Compound; Space group; Case; Theory; Remark; Volume [Å³ per atom]; observed
InBSb2; R3m, No. 160; -; r2SCAN; -; 26; -
silver sodium oxide (AgNa7O4); R-3m, No. 166; -; MACE-MPA-0 (machine-learned potential); -; 21; -
SiO2; P6222; -; PET-OMat-S (machine-learned potential); -; 14; volume = 13.23 Å³/atom (diffraction)
tin selenide (SnSe2); Ibam, No. 72; +1.5% strain applied along the [100] axis; PET-OMAD-S+D3(BJ) (machine-learned potential); -; 28; unstrained SnSe2 (P-3m1): volume = 25.64 Å³/atom (diffraction)
magnesium cobalt fluoride (Mg2CoF6); P-31c, No. 163; -; PBE+U; -; 11; -
hafnium tantalum zirconium silicide (HfTaZr2Si4); Pmmm, No. 47; -; PBE; -; 17; -
Ga3AlSbPAs2; Pm; -; PBEsol; -; 23; -
LaIn6; P4/nbm; +3% uniaxial strain along [100]; PBEsol; -; 27; -
barium potassium sulfide (BaK2S2); P-3m1, No. 164; -; MACE-MPA-0 (machine-learned potential); -; 33; -
MnCoSb; F-43m; -; PBE; -; 16; -
CaLi9Co2; P6/mmm; -; MACE-MPA-0 (machine-learned potential); -; 18; -
Sc-Ti-Al compound ScTi3Al12; P4mm, No. 99; -; MACE-MPA-0 (machine-learned potential); -; 16; -
titanium niobium germanide (TiNbGe4); F222, No. 22; P = 20 GPa; r2SCAN; -; 14; -
SnLi4SiP4; Amm2, No. 38; -; SevenNet-l3i5 (machine-learned potential); doubtful: it relaxed to a cell whose proportions differ from the given one's by over 8%; 19; -
MoP; P63/mmc; -; PBEsol; -; 14; MoP (P-6m2): volume = 14.35 Å³/atom (diffraction)
Ti3C2Si; P6_3/mmc, No. 194; +1% strain applied along the [1-100] axis; r2SCAN; -; 12; unstrained Ti3C2Si (P63/mmc): volume = 11.89 Å³/atom (diffraction)
Ga4As3Bi; Pmm2, No. 25; -; PET-OMat-S (machine-learned potential); -; 26; -
MgH2; Pa-3; -; LAK; -; 9; MgH2 (P42/mnm): volume = 10.27 Å³/atom (diffraction)
SrHfO3; Pm-3m; at 20 GPa; LDA; -; 12; -
hexagonal NiMg2; P6_222, No. 180; (10-10) biaxial strain, ε = -0.75%; PBEsol; -; 16; unstrained NiMg2 (P6222): volume = 17.17 Å³/atom (diffraction)
magnesium cadmium zinc sulfide (Mg2CdZnS4); Pm, No. 6; -; PBEsol; -; 22; -
PbSi4C3Ge2; R3m; at 2 GPa; r²SCAN+rVV10; -; 15; -
hafnium nickel silicide (Hf3NiSi4); Pm, No. 6; P = 7.5 GPa; optB88-vdW; -; 16; -
tantalum niobium oxide (TaNbO5); P2/m, No. 10; (100) biaxial strain, ε = -0.5%; PBEsol; -; 17; -